Experiment gives ZnO2 (Pa-3) a band gap of 4.6 eV (nanostructure, optical absorption). According to DD-r2SCANH, a boron-on-zinc substitution in ZnO2 (zinc oxide) (#205) (on 1 of 8 sublattice sites) has a computed max. energy gap near EF of 3.784 eV, a computed E_gap (HOMO-LUMO) of 3.784 eV, a net μ_spin per cell of 1 μ_B and a maximum local spin moment of 0.470 μ_B.
At the r2SCANh level, Oᵢ (q = 0) in Cs₂MgH₄ (No. 139) (63-site supercell) shows a computed max. energy gap near EF of 4.154 eV and a computed E_gap (HOMO-LUMO) of 4.154 eV.
According to HSE06, Sc₂GaAl₃N₆ (No. 99) has a computed max. energy gap near EF of 1.869 eV and a computed E_gap (HOMO-LUMO) of 1.869 eV.
As measured, undoped ZnSnO3 (R3c) has a band gap of 3.4 eV. According to HSE12s, Hf_Sn in LiNbO3-type ZnSnO₃ (No. 161) (sublattice concentration 1/8) has a computed max. energy gap near EF of 3.900 eV and a computed E_gap (HOMO-LUMO) of 3.900 eV.
When undoped Cu2CdSiS4 (wurtz-stannite, Pmn21) is measured, the band gap is 2.45 eV (300 K, indirect). At the HSE06 level, Ge substituting for Cu in Cu2CdSiS4 (Pmn21) (1 in 8) shows a computed max. energy gap near EF of 1.191 eV, a computed E_gap (HOMO-LUMO) of 0.710 eV, a net μ_spin per cell of 1 μ_B and a maximum local spin moment of 0.314 μ_B.
According to r2SCAN+D3(BJ)-ATM, Va_S (q = 0) (site 1 of 6) in MgCdZn₄S₆ (No. 156) (36-site supercell) has a computed max. energy gap near EF of 2.156 eV and a computed E_gap (HOMO-LUMO) of 2.156 eV.
At the TM level, Va_Zn (q = 0) (site 3 of 4) in Hg₂Zn₄SeTe₅ (No. 8) (36-site supercell) shows a computed max. energy gap near EF of 0.640 eV and a computed E_gap (HOMO-LUMO) of 0.000 eV.
According to HSE06, Ga_Pb in PbB₄O₇ (No. 31) (sublattice concentration 1/4) has a computed max. energy gap near EF of 2.033 eV, a computed E_gap (HOMO-LUMO) of 2.033 eV, a net μ_spin per cell of 1 μ_B and a maximum local spin moment of 0.271 μ_B.
According to r2SCAN, Se substituting for Ge in MgGeAs2 (I-42d) (1 in 8) has a computed max. energy gap near EF of 0.552 eV and a computed E_gap (HOMO-LUMO) of 0.552 eV.
At the DD-PBE0 level, ZrTeSe₄ (No. 10) shows a computed max. energy gap near EF of 0.958 eV and a computed E_gap (HOMO-LUMO) of 0.958 eV.
At the HSE06 level, In_Si in ilmenite-type ZnSiO₃ (No. 148) (sublattice concentration 1/8) shows a computed max. energy gap near EF of 4.766 eV, a computed E_gap (HOMO-LUMO) of 0.000 eV, a net μ_spin per cell of 1 μ_B and a maximum local spin moment of 0.124 μ_B.
According to HSE06, Se_Br (site 2 of 2) in ScTl₂InBr₆ (No. 146) (sublattice concentration 1/18) has a computed max. energy gap near EF of 1.520 eV, a computed E_gap (HOMO-LUMO) of 0.928 eV, a net μ_spin per cell of 1 μ_B and a maximum local spin moment of 0.257 μ_B.
According to r2SCAN, AlTiTaO6 (P42nm) has a computed max. energy gap near EF of 2.452 eV and a computed E_gap (HOMO-LUMO) of 2.452 eV.
According to HSE06, a neutral H vacancy (4-fold site) in BaCa2Ti2H14 (I4/mmm) (38-atom cell) has a computed max. energy gap near EF of 1.920 eV, a computed E_gap (HOMO-LUMO) of 0.690 eV, a net μ_spin per cell of 1 μ_B and a maximum local spin moment of 0.238 μ_B.
In experiments on Sr2Ta2O7 (Cmcm), the band gap is 4.5 eV. According to r2SCAN+rVV10+SOC, Sr2Ta2O7 (Cmcm) has a computed max. energy gap near EF of 3.429 eV and a computed E_gap (HOMO-LUMO) of 3.429 eV.
According to PBEsol+D3(BJ), a neutral S interstitial in MgHgS2 (I-42d) (40-atom cell) has a computed max. energy gap near EF of 0.922 eV and a computed E_gap (HOMO-LUMO) of 0.922 eV.